Simulation summary

crystal & symmetry & case & method & remark & result & measured \\
\hline
spinel CdCr2S4 & Fd-3m & - & r2SCAN0 & - & net spin moment 0.86 Bohr magnetons per atom & saturation moment per atom 0.843 μB (spinel) \\
hexagonal Al1 N1 Ti2 & P6_3/mmc & - & revTPSS & - & P-wave velocity 8.75 km/s; transverse sound velocity 5.38 km/s; θD 751 K & longitudinal speed of sound 8.553 km/s (211 MAX phase), transverse speed of sound 5.1 km/s (polycrystal, ultrasonic pulse echo), Debye temperature 600 K (211 MAX phase, diffraction) \\
wurtzite-stannite Cu2CdSiS4 & - & - & DFT (r2SCAN) & - & a-axis lattice constant 7.617 Å; b 6.441 Å; cell parameter along the c axis 6.241 Å & a = 7.609, b = 6.481, c = 6.249 Å (single crystal, 296 K, single-crystal XRD, on the paper's own axes) \\
Ni3TeO6 & R3 & - & r2SCAN0 & - & a-axis lattice constant 5.077 Å; cell parameter along the c axis 13.715 Å & a = 5.109, c = 13.767 Å (292 K, diffraction) \\
chalcopyrite CdSiAs2 & - & - & HSE06+D3 & - & calculated E_gap 1.69 eV & band gap 1.55 eV (chalcopyrite) \\
cubic S4 Ta1 Tl3 & I-43m & - & r2SCAN+D3 & - & a-axis lattice constant 7.672 Å & a = 7.67 Å (diffraction) \\
orthorhombic Ir1 S2 & Pnma & - & r2SCAN+D4 & - & ΔHf -0.54 eV/atom & formation enthalpy -138 kJ/mol \\
β-K2SO4 & - & - & r2SCANh & without LO-TO splitting & highest Γ-point phonon frequency 1186 cm^-1 & highest zone-centre phonon 1146 cm⁻¹ (powder, Raman) \\
cubic Fe1 O4 V2 & Fd-3m & - & vdW-DF-cx & - & bulk modulus B 193 GPa & - \\
orthorhombic Bi2WO6 & Pca2_1 & at the r2SCAN geometry & QSGW & - & calculated E_gap 4.43 eV & - \\
rhombohedral Cs1 Ge1 I3 & R3m & - & AM05 & - & a-axis lattice constant 8.393 Å; cell parameter along the c axis 10.707 Å & a = 8.358, c = 10.61 Å (293 K, diffraction) \\
C15 ZrCr2 & Fd-3m & - & B3LYP & - & bulk modulus B 84 GPa & bulk modulus 162 GPa (C15) \\
monoclinic Cr1 F2 & P2_1/c & - & PBE+D3 & D3 may have made this false & mean atomic volume 13.2 A^3/atom & volume 12.96 Å³/atom (diffraction) \\
brucite (Mg(OH)2) & - & - & revPBE & - & static dielectric constant ε0 5.3 & static permittivity 7 (powder) \\
rock-salt EuTe & - & - & hybrid DFT (HSE06) & - & bulk modulus B 34 GPa & bulk modulus 35.7 GPa (77.6 K) \\
fluorite-type SrCl2 & - & lattice parameters and atomic positions from r2SCAN+rVV10 & AFQMC, under hydrostatic pressure & in a supercell of 6 atoms, carried to the infinite crystal by the RPA & bulk modulus B 37 GPa & bulk modulus 32.83 GPa (fluorite, 300 K, isothermal, from single-crystal constants, pulse ultrasonic elastic constants) \\